Mo1 P3 Re1 Ta1 in Amm2 | PBEsol | formation energy: -0.66 eV per atom
Al1 As2 B1 in P-4m2 | PBE+D3(BJ) | V/N: 18.1 Å³/atom
lanthanum scandate (LaScO3) in C2/m | r2SCAN | unit cell dimension a: 13.57 Å | cell length b: 3.892 Å | cell length c: 6.189 Å | calculated density: 4.723 g/cm3 | mean distance to the closest neighbouring atom: 2.111 Å | β angle of the conventional unit cell: 94.06 ° [experimental value: LaScO3 (perovskite, Pnma): density 5.786 g/cm³ (from unit-cell volume)]
germanium carbide (GeC) in P3m1, -4.5% biaxial strain in the (0001) plane | PBEsol0 | calculated lowest direct bandgap: 5.126 eV
zirconium disulfide (ZrS2), two-dimensional (2D) nanosheet, +4.8% uniaxial strain in its plane, at right angles to a shortest lattice vector, other dimensions held | MACE-MPA-0 (machine-learned potential) | lowest ω_opt(Γ) (< 0 if imaginary): 132.8 cm⁻¹
Sn3SSe3Te2, sheet | HSE06 (remark: doubtful) | E_vac − E_CBM: 5.42 eV
Co2 Ni1 Ru1 in Cmmm | revTPSS | net magnetic moment μ: 0.94 μ_B/atom
zincblende gallium arsenide in F-43m, +1.5% biaxial strain in the (001) plane | PET-OMat-S (machine-learned potential) | E_strain: 3.129 meV per atom | half-trace of the in-plane stress tensor (compression negative): 1.403 GPa
Al4 Co1 Ni2 Pt1 in I4/mmm | PBE | density of states within about 0.2 eV of the Fermi energy: 0.505 states/eV per atom | spin polarisation of the electronic states near the Fermi level: -21.53 % | maximum local spin moment: 0.829 μB
ordered Sc0.75In0.25N in C2/m | PBEsol | V/N: 11.5 Å³/atom
Cu3 Pd3 Sb2 in Pmm2 | LDA | V/N: 14.7 Å³/atom
scheelite-type AgTcO4 in I41/a, +2% uniaxial strain along [001] | optB88-vdW (remark: doubtful) | conduction-band effective mass: 1.04 m0
WMo2NbTe8 in Pm | PBE+D3(BJ) | formation energy: -0.27 eV per atom
tetragonal rutile vanadium dioxide | MACE-MPA-0 (machine-learned potential) | C44: 84.99 GPa | isotropic Poisson ratio (VRH): 0.321
C2 Hf1 N6 Nb7 in Pmm2, -3.6% biaxial strain in the (100) plane | r2SCAN | density of states within about 0.4 eV of the Fermi energy: 0.398 states/eV per atom | E_strain: 74.91 meV per atom | half-trace of the in-plane stress tensor (compression negative): -32.16 GPa
ordered Mg0.5Zn0.5F2 in Cmmm | r2SCAN | conduction-band effective mass: 0.51 m0
tantalum disulfide (TaS2) in R-3m | PBE+D3(BJ) | density of states within about 0.2 eV of the Fermi energy: 0.471 states/eV per atom | Fermi velocity averaged over the Fermi surface: 5.488 10⁵ m/s
GeSe, sheet, +0.5% biaxial strain in its plane | LDA | E_strain: 0.424 meV per atom | average in-plane stress σ_2D (+ tensile, − compressive): 0.253 N/m
PbGe2C in R3m, -1.6% biaxial strain in the (11-20) plane | PET-MAD-S 1.6 (machine-learned potential) | V/N: 20.5 Å³/atom
breithauptite (nickel antimonide) in P63/mmc | PBEsol | V/N: 16.8 Å³/atom [experimental value: volume 17.22 Å³/atom (diffraction)]
Al1 In2 P3 in P-3m1, P-3m1 order with 17% unlike pairs | LAK (remark: doubtful: it includes the strain energy of another functional's geometry) | formation energy: -0.09 eV per atom
ZrTe2, sheet, +0.5% uniaxial strain along a shortest lattice vector | PBE | electron work function: 4.81 eV
double perovskite LiSr2ReO6 in Fm-3m, +3% uniaxial strain along [111], other dimensions held | r2SCAN (remark: doubtful) | hole eff. mass (directional harmonic avg.): 1.673 m0
Hf1 Mg4 O8 Si1 in F-43m | LDA | C44: 84.10 GPa | isotropic Poisson ratio (VRH): 0.299 | polycrystalline longitudinal elastic wave velocity v_l: 7.359 km s⁻¹ | polycrystalline shear wave velocity: 3.943 km s⁻¹ | θ_D^el: 603.8 K
Al2 Cl1 P1 in R-3m, on the lattice of In2PCl | PBEsol (remark: without LO-TO splitting) | maximum zone-center phonon frequency (no LO-TO splitting): 230 cm⁻¹
AuLi3 in P4/mmm | PBEsol | V/N: 19.2 Å³/atom [experimental value: AuLi3 (Fm-3m): volume 15.64 Å³/atom (diffraction)]
stishovite (silica), at 9 GPa | PBE | unit cell dimension a: 4.183 Å | cell length c: 2.676 Å | calculated density: 4.262 g/cm3 | mean distance to the closest neighbouring atom: 1.764 Å | minimum Si–neighbor distance d_min: 1.764 Å [experimental value: SiO2 (stishovite, P42/mnm) at ambient pressure: a = 4.18 Å (296 K, X-ray diffraction), density 4.287 g/cm³]
zinc-blende GaN in F-43m | LDA | energy relative to wurtzite: 7.62 meV per atom
ordered Ba0.5Sr0.5HfO3 in P4/mmm, +1.6% biaxial strain in the (110) plane | RPBE | E_strain: 6.351 meV per atom | half-trace of the in-plane stress tensor (compression negative): 4.624 GPa
Al8 C3 Si3 in C2/m | PBEsol | density of states within about 0.4 eV of the Fermi energy: 0.253 states/eV per atom
B2 MnPd, +1% biaxial strain in the (001) plane | SCAN (remark: doubtful: the cells may differ in a second way, such as a distortion that only some of them made, so their differences needn't come from the stated change) | maximum local spin moment: 4.102 μB [experimental value: unstrained MnPd (P4/mmm): ordered moment 4.4 μB (for Mn, neutron diffraction)]
C5 Si4 Ti1 in Imm2 | r2SCAN | formation energy: -0.28 eV per atom